DFT results

Experimentally, unstrained BaTiO3 (Amm2) has a volume of 12.85 Å³/atom (diffraction). When BaTiO3 (space group Amm2) (-1% biaxial strain in the (001) plane) is calculated with PET-OMAD-S (machine-learned potential), the mean atomic volume is 13 Å³ per atom. When Cs₃KAg₂Sb₂ (cesium potassium silver antimonide) (space group No. 6) (+1.5% equibiaxial strain in (001)) is calculated with DFT-PBE, the lattice constant a is 7.035 Å, the lattice parameter b is 6.900 Å, the c is 7.307 Å, the D_calc is 4.399 g/cm^3, the nearest-neighbor distance averaged over all atoms is 3.291 Å and the minimum first-shell distance around Cs is 3.856 Å. We ran DFT-PBE on RuNiGeSi (space group No. 6) and found that its mean density of states in a window of roughly ±0.2 eV centred on EF is 0.404 states/eV per atom. In the lab, unstrained SiC (3C, F-43m) shows a smallest direct gap of 6.0 eV (298 K). When 4H-SiC (space group P63mc) (+1% uniaxial strain along [11-20]) is calculated with HSE03, the calculated Eg^dir is 4.159 eV. We ran DFT-PBE on La2AlLuO6 (space group Pm) (-0.8% biaxial strain in the (001) plane) and found that its lattice constant a is 5.816 Å, its lattice parameter b is 3.826 Å, its c is 8.085 Å, its D_calc is 5.688 g/cm^3, its nearest-neighbor distance averaged over all atoms is 2.035 Å and its minimum first-shell distance around La is 2.350 Å. When Fe4MnNi2 (space group R-3m) is calculated with PET-OMat-S (machine-learned potential), the mean atomic volume is 11 Å³ per atom. We ran DFT-PBE on the Sc-Hf-Co compound ScHfCo₂ (space group No. 221) and found that its mean atomic volume is 16 Å³ per atom. We ran rev-vdW-DF2 on Sn₃Pb₃C₄Ge₂ (space group No. 156) (pressurized to 4.5 GPa) and found that its volumetric change is -5.698 %. We ran DFT-PBEsol on InGaAl₂Sb₄ (indium gallium aluminum antimonide) (space group No. 1) (P1 ordering, 58% unlike pairs) and found that its mean atomic volume is 30 Å³ per atom. We ran optB88-vdW on a sheet of gallium sesquitelluride (Ga₂Te₃) (constrained to the In₂Te₃ lattice) and found that its mean density of states in a window of roughly ±0.2 eV centred on EF is 0.722 states/eV per atom. When SnSi3 (space group P3m1) (at 3 GPa) is calculated with DFT-PBEsol, the lattice constant a is 3.964 Å, the c is 6.596 Å, the D_calc is 3.755 g/cm^3, the nearest-neighbor distance averaged over all atoms is 2.390 Å, the minimum first-shell distance around Sn is 2.497 Å and the maximum distance from Sn to its first-shell neighbors is 2.561 Å. When Zr3GeO8 (space group Pmmm) is calculated with DFT-r2SCAN, the effective mass of electrons is 0.39 m₀. When lanthanum orthotantalate (LaTaO₄) (space group No. 115) (constrained to the YTaO₄ lattice) is calculated with GW (G0W0@PBE), the calculated band gap is 2.7 eV. We ran DFT-HSE06 on SnSi₃Ge₄ (space group No. 38) and found that its calculated band gap is 0.6 eV. When MgZnO2 (alloy, P63mc) is measured, the band gap is 4.5 eV (film). When MgZnO₂ (magnesium zinc oxide) (space group No. 12) is calculated with DFT-HSE06, the calculated Eg^dir is 4.316 eV. We ran PET-OMAD-S (machine-learned potential) on CaCdAsCl (space group P-6m2) and found that its mean atomic volume is 28 Å³ per atom.